Compound & Space group & System & Method & Remark & Result & observed \\
\hline
Sc2MoMn & P4mm & (110) surface, 6.4 Å film & DFT (r2SCAN) & - & electronic density of states near the Fermi level (within about 0.2 eV) 0.907 states/eV per atom & - \\
LaPt & - & (110) film, about 13 Å thick & PBEsol+U & - & vacuum work function 3.29 eV & - \\
MnRhCl6 & C2, monoclinic & ultrathin sheet, 1 layer & MACE-MPA-0 (machine-learned potential) & doubtful: it includes the strain energy of another functional's geometry & formation energy -0.91 eV atom⁻¹ & - \\
(10-10) NbCo surface & P63/mmc, hexagonal & 8.6 Å film & DFT-PBEsol & - & vacuum work function 4.43 eV & - \\
C49 hafnium disilicide & Cmcm, orthorhombic & - & DFT (r2SCAN) & - & lattice constant a 3.659 Å; lattice constant b 14.59 Å; c-axis length 3.640 Å & a = 3.672, b = 14.57, c = 3.641 Å (diffraction, on the paper's own axes) \\
BaZnO2 (barium zincate) & Pnma, orthorhombic & (100) slab, 14.9 Å film & DFT-PBEsol & - & electron affinity (EA) 1.75 eV & - \\
Mg2ScNi9 & R-3m, rhombohedral & substitutional cadmium impurity at the magnesium site, 1 in 6 & DFT (LDA) & doubtful: it includes the strain energy of another functional's geometry & substitution energy 0.61 eV & - \\
(0001) hexagonal C40 titanium disilicide surface & - & 6.5 Å film & DFT (r2SCAN) & - & nearest-neighbor distance averaged over all atoms 2.546 Å; vertical distance between the film's topmost and bottommost nuclei 4.363 Å; minimum atomic pair distance r_min 2.530 Å & - \\